Simulation summary

| Formula | Space group | System | Theory | Remark | Calculated E_gap [eV] | observed |
|---|---|---|---|---|---|---|
| WMoS4 | P-6m2, #187 | biaxial ε∥ = +3%, (0001) plane | B3PW91 | - | 1.29 | unstrained WMoS4 (alloy, P63/mmc): band gap 1.4 eV (photoluminescence at ambient conditions) |
| Lu2Ni2In | P4/mbm, #127 | - | DFT (PBE) | - | 0.00 | - |
| NbCuBr2F | P2/m, #10 | - | AM05+U | doubtful: the cells may be in different spin or electronic states, so their differences needn't come from the stated change | 0.00 | - |
| Cd2HgSTe2 | Imm2, #44 | +1.6% [001] uniaxial strain, lateral dimensions fixed | DFT (r2SCAN) | - | 0.41 | - |